DFT (r2SCAN) predicts that HfO₄Sn (Pmn2₁) has a calculated density of 8.104 g/cc, a mean nearest-neighbour distance of 2.067 angstrom, a unit-cell parameter a of 3.208 angstrom, a length of lattice vector b of 9.602 angstrom, a c lattice constant of 4.804 angstrom and an average distance from the Hf site to its 6 nearest neighbors of 2.086 angstrom.

DFT-PBEsol predicts that AuCV₂ (R3̄m) has a ρ(300 K) of 14.0 μΩ cm.

DFT-PBEsol gives ordered AlP₀.₂₅As₀.₇₅ (Amm2) a bulk modulus of 76 GPa.

MACE-MPA-0 (machine-learned potential) predicts that CuRuVZn (F4̄3m) (remark: doubtful: the cell is unstable against strain in DFT) has a modulus of rigidity (Hill average) of 31.03 GPa, a VRH Young's modulus of 87.67 GPa, an elastic stiffness c11 of 180.2 GPa, an elastic stiffness c12 of 160.5 GPa, an elastic stiffness c44 of 63.59 GPa and a νH of 0.412.

DFT (r2SCAN) gives CsS (Immm) a calculated direct band gap of 2.243 eV.

DFT-PBEsol predicts that Pd₃PtSi₄Zn₂ (C2) has a mean density of states in a window of roughly ±0.4 eV centred on EF of 0.303 states/eV per atom, a modulus of rigidity (Hill average) of 49.02 GPa, a VRH Young's modulus of 131.7 GPa, a Γ-point frequency of the computational cell's topmost phonon branch of 407.3 cm-1, an excess enthalpy over a mechanical mixture of C2/m ZnPt₂Si₂ and C2/m ZnPd₂Si₂ of -3.889 meV/atom and a νH of 0.343.

PET-OMat-S (machine-learned potential) predicts that Al₃PtRu₂ (Cmmm) has a bulk modulus of 195 GPa.

AM05 gives AsGeNa (P6₃mc) (remark: doubtful: the gap is so narrow that the bands may be inverted) a direction-averaged hole mass mh (harmonic mean) of 0.366 m0.

SevenNet-0 (machine-learned potential) predicts that AgInS2O8 (C2/m) has a lowest zone-center optical phonon frequency (negative if imaginary) of 17.49 cm-1.

DFT (r2SCAN) predicts that Au2SnGeTe4 (Fmm2) (remark: without LO-TO splitting) has a top zone-centre optical mode of 216 cm-1.

DFT (LDA) gives AlIn₂N₄Sc (Cmmm) (remark: doubtful) a direction-averaged hole mass mh (harmonic mean) of 0.583 m0.

PET-MAD-S 1.6 (machine-learned potential) gives AlCuGaTi (Pmmm) a bulk modulus of 106 GPa.

rSCAN gives Si₂Sn (Imma) (biaxial ε∥ = -1.5%, (001) plane) a mean density of states in a window of roughly ±0.2 eV centred on EF of 0.111 states/eV per atom.

r²SCAN-L predicts that C₆Mo₃Si₂Ti (P3m1) (under uniaxial strain of +1.5% in the [0001] direction) has a mean density of states in a window of roughly ±0.4 eV centred on EF of 0.443 states/eV per atom, a total energy per atom referenced to zero strain of 2.622 meV/atom and a uniaxial stress σ (positive in tension) of 4.577 GPa.

DFT-PBEsol predicts that chalcopyrite BeGeN₂ has a calculated band gap of 3.10 eV. When BeGeN2 (Pmc21) is measured, the band gap is 4.9 eV (powder, diffuse reflectance).

DFT-PBEsol predicts that RhTa (Pnma) has a θD from elastic constants of 311.1 K.